First-principles data

Compound, Space group, System, measured, Functional, Remark, Result
SiO2, Fd-3m, -, "SiO2 (amorphous): electron mass = 0.5 m_e (film, tunnelling effective mass, thermally grown thin oxide, Fowler-Nordheim tunnelling)", PBE, -, electron effective mass 0.59 m₀
3R-MoSe2, R3m, -0.75% biaxial strain in the (0001) plane, -, rev-vdW-DF2, -, volume per atom 20.9 Å³ per atom
CdSiSeTe2, -, "two-dimensional structure, +1% uniaxial strain in its plane, at right angles to a shortest lattice vector, other dimensions held", -, WC, doubtful, density of states within about 0.2 eV of the Fermi energy 0.377 states/eV per atom
cubic SrZrO3, -, -, SrZrO3 (Pnma): volume = 13.79 Å³/atom (diffraction), CHGNet 0.3.0 (machine-learned potential), -, volume per atom 14.8 Å³ per atom
rutile-type RuO2, -, -, -, PBE, -, density of states within about 0.2 eV of the Fermi energy 0.580 states/eV per atom
B3Ta3N8, Pm, -, -, LDA, doubtful, direction-averaged hole mass m_h (harmonic mean) 1.050 m₀
rocksalt NaBr, -, -1.2% biaxial strain in the (001) plane, -, PET-OMat-S+D3(BJ) (machine-learned potential), -, E_strain 1.418 meV per atom; direction-averaged in-plane stress σ_ip (positive for tension) -0.777 GPa
ordered Ge0.875Si0.125, P3m1, -2.25% uniaxial strain along [11-20], -, PET-OMAD-S (machine-learned potential), -, volume per atom 22.1 Å³ per atom
TiReB, Fmmm, -, -, WC, -, calculated electronic band gap 0.00 eV
Sc2Se2Te, -, "two-dimensional structure, +0.75% biaxial strain in its plane", -, HSE03, doubtful, EA 4.67 eV
SnZrO3, P4mm, -, -, PBEsol, -, electron effective mass 0.33 m₀
NiAs-type MnTe, -, -, "a = 4.143 Å (α, NiAs type, 293 K)", PBE, doubtful, unit-cell edge length a 4.119 angstrom; cell length c 6.490 angstrom; average nearest-neighbor distance 2.879 angstrom; minimum first-shell distance around Te 2.879 angstrom; longest Te–neighbour distance in the first coordination sphere 2.879 angstrom
rocksalt GaN, Fm-3m, -, "GaN (hexagonal, P63mc): density = 6.1 g/cm³ (293 K)", r2SCAN, -, theoretical density 7.376 g/cm³; average nearest-neighbor distance 2.112 angstrom; unit-cell edge length a 4.225 angstrom; avg. NN distance at the Ga site (6 neighbors) 2.112 angstrom
w-BN, P63mc, +1.5% biaxial strain in the (0001) plane, -, PBE, -, E_strain 8.417 meV per atom; direction-averaged in-plane stress σ_ip (positive for tension) 14.55 GPa
KBaTiBiO6, F-43m, at 12 GPa, -, revPBE, -, electron effective mass 0.35 m₀
CdI2-type HfSe2, -, "-1.5% uniaxial strain along [11-20], other dimensions held", -, PBE+D3(BJ), -, average nearest-neighbor distance 2.660 angstrom; minimum first-shell distance around Hf 2.660 angstrom; longest Hf–neighbour distance in the first coordination sphere 2.670 angstrom
BSbO4, I-4, -, -, LDA, -, min. optical phonon freq. at Γ (imag. as negative) 184.3 cm-1
GaHF, F-43m, at 12 GPa, -, PBEsol, -, density of states within about 0.2 eV of the Fermi energy 0.525 states/eV per atom; mean Fermi velocity ⟨v_F⟩ 3.195 10⁵ m/s
SnCdO2, P4mm, -, -, vdW-DF, -, electron effective mass 0.60 m₀
ordered SnS0.5Se1.5, -, two-dimensional structure, -, PBEsol, doubtful, EA 5.35 eV
shandite-type Pd3Pb2S2, -, +2% uniaxial strain along [11-20], -, PBEsol, -, average transverse strain -0.679 %
MnSn2, I4/mcm, -, "ordered moment = 2.33 μB (for Mn, neutron diffraction)", revTPSS, -, density of states within about 0.2 eV of the Fermi energy 0.487 states/eV per atom; electron spin polarization in an energy window around E_F -29.58 %; largest local spin magnetic moment μ_spin 2.334 Bohr magnetons
CoNbO4, Cmmm, -, CoNbO4 (C2/m): volume = 11.76 Å³/atom (diffraction), PBEsol, -, volume per atom 10.0 Å³ per atom
enargite (Cu3AsS4), -, +1% biaxial strain in the (001) plane, "Cu3AsS4 (Pmn21): a = 7.426, b = 6.452, c = 6.163 Å (diffraction, on the paper's own axes); unstrained Cu3AsS4 (enargite, Pmn21): density = 4.4 g/cm³ (mineral, specific gravity)", PBE, -, unit-cell edge length a 7.558 angstrom; cell length b 6.561 angstrom; cell length c 6.168 angstrom; theoretical density 4.276 g/cm³; average nearest-neighbor distance 2.301 angstrom; minimum first-shell distance around Cu 2.303 angstrom